compound, symmetry, system, functional, result, experiment
Ba3NiCu2, Cmcm, "(041) slab, no spin", r²SCAN, surface formation energy 0.3 J m-2, -
Ta4O5, Cmmm, -, r²SCAN, modulus of rigidity (G) 132 GPa; Young's modulus 337 GPa, -
Li2CdSiSe4, P-421m, Ag on the Cd site (AgCd), "r²SCAN, against HSE06's band edges", dopant acceptor ionization energy E_A − E_V 0.75 eV; depth ΔE of the deepest defect level from the closer of E_c and E_v 0.75 eV, -
Y2Ni2O7, Fd-3m, element: O, r²SCAN, surface oxygen vacancy formation energy -0.85 eV, -
AlB2-type uranium diboride, -, -, r²SCAN, volume per atom 11 Å³/atom, volume = 11.28 Å³/atom (diffraction)
RbY7Te20, Cm, -, r²SCAN+rVV10, elongation of the equilibrium morphology 1.13; flatness of the minimum-surface-energy crystal shape 2.42; area fraction of the dominant facet family in the Wulff shape 56 %; weighted surface energy γ̄ (Wulff shape) 0.35 J m-2; formation energy of a 5-nanometer particle -1.040 eV/atom; particle sphericity from the Wulff construction 0.77, -
Tb4As2Se3, Cm, -, r²SCAN+rVV10, ΔH_f -2.0 eV/atom, -
LiAc2AgO4, P4/mmm, -, HSE, computed minimum vertical gap between the valence and conduction bands 3.35 eV; computed band-gap energy (incl. SOC) 2.07 eV, -